First-principles data

Compound; Symmetry; System; Theory; Average volume per atom [Å³/atom]; observed
10H-SiC; P3m1, no. 156; at 15 GPa; PBE; 9.9; SiC (P3m1) at ambient pressure: volume 10.34 Å³/atom (diffraction)
BiSb3S3Te3; R3m; -3% uniaxial strain along [100]; PBE+D3(BJ); 27.6; -